Computed values

When NaSr5Tl6 (#71) is calculated with r2SCAN, the E_form is -0.45 eV/atom.

We ran r2SCANh on Ca7HgIn16O32 (#215) (treated as non-magnetic) and found that its E_form is -2.15 eV/atom.

When BaGe(PO4)2 (P-3) is calculated with r2SCAN+rVV10, the E_form is -2.62 eV/atom.

We ran r2SCAN+rVV10 on Cs2Zn3SnP4 (#8) and found that its E_form is -0.43 eV/atom.

We ran PBEsol on Zr7N8 (P-1) and found that its E_form is -1.83 eV/atom.

We ran r2SCAN+rVV10 on Ba5Sr4Ca4 (I4/m) and found that its E_form is 0.00 eV/atom.

When Zn3BeO4 (#121) is calculated with r2SCAN, the E_form is -1.93 eV/atom.

We ran r2SCAN on Sr3MoN4 (Pbca) and found that its E_form is -1.12 eV/atom.

We ran r2SCAN on Eu3Ti2O5 (Immm) and found that its E_form is -2.96 eV/atom.

We ran r2SCAN on calcium-ferrite-type CaV2O4 and found that its E_form is -2.87 eV/atom.

We ran r2SCAN+rVV10 on SnSb4Se4 (#164) and found that its E_form is -0.24 eV/atom.

When UMg3Ir4 (#123) is calculated with r2SCAN, the E_form is -0.54 eV/atom.

Experiment gives ScRh (Pm-3m) a formation enthalpy of -189 kJ/mol. When CsCl-type ScRh is calculated with r2SCAN, the E_form is -1.07 eV/atom.

We ran PBEsol on Ta4NbC4 (#87) and found that its E_form is -0.69 eV/atom.

We ran r2SCAN+rVV10 on PrAgAsP (#11) and found that its E_form is -0.90 eV/atom.

When CaBiTaO5 (#1) is calculated with HSE06, the E_form is -2.49 eV/atom.

We ran r2SCAN+U on MnGe2O6 (#136) and found that its E_form is -1.89 eV/atom.

We ran r2SCAN on Ho4Mg3Ni2 (#10) and found that its E_form is -0.27 eV/atom.

Measurements on Sr2TiO4 (I4/mmm) find a formation enthalpy of -2287.4 kJ/mol (298 K). When K2NiF4-type Sr2TiO4 is calculated with HSE06, the E_form is -3.16 eV/atom.

When Ti3CBi (#63) is calculated with r2SCAN, the E_form is -0.59 eV/atom.

We ran r2SCAN+rVV10 on Sc2TaB6 (#191) and found that its E_form is -0.98 eV/atom.

We ran r2SCAN on Co8Rh15MoS32 (#166) and found that its E_form is -0.61 eV/atom.

When C6N16 (#176) is calculated with r2SCAN, the E_form is 0.41 eV/atom.

We ran r2SCAN on Pt2Ga (#51) and found that its E_form is -0.57 eV/atom.

When Pb11BeSn4Te16 (#1) is calculated with HSEsol, the E_form is -0.37 eV/atom.

When CdAl4Sb4Te (#160) is calculated with r2SCAN, the E_form is -0.32 eV/atom.

We ran r2SCAN on Ca2In2O5 (#62) and found that its E_form is -2.41 eV/atom.

When N2S3O (Cc) is calculated with r2SCAN+rVV10, the E_form is 0.10 eV/atom.

We ran r2SCAN+rVV10 on YInS2 (#166) and found that its E_form is -1.63 eV/atom.

We ran r2SCAN+rVV10 on TiIn7Ga8Sb16 (#121) and found that its E_form is -0.17 eV/atom.

We ran r2SCAN on MnP-type VAs (Pnma) (no spin) and found that its E_form is -0.57 eV/atom.

When Li2Pd (P6/mmm) is calculated with r2SCAN, the E_form is -0.34 eV/atom.